First-principles data

Ba4AlGe3 (Pmm2) by r²SCAN => volume 34.3 Å³ per atom
LaTiTaO6 (P312) by r²SCAN => volume 13.5 Å³ per atom
TaTe2 (R3m) by r2SCAN+rVV10 => volume 27.6 Å³ per atom [expt.: TaTe2 (C2/m): volume = 26.32 Å³/atom (diffraction)]
RbNaBr6 (P2/m) by r²SCAN => volume 35.1 Å³ per atom
ZnSnS2 (Pbcn) by r²SCAN => volume 24.9 Å³ per atom
Y3CS2 (P-3m1) by PBEsol => volume 19.0 Å³ per atom
MoRuB3 (P6_3mc) by r²SCAN => volume 9.8 Å³ per atom
Zr4CN2S2 (R-3m) by PBE => volume 15.2 Å³ per atom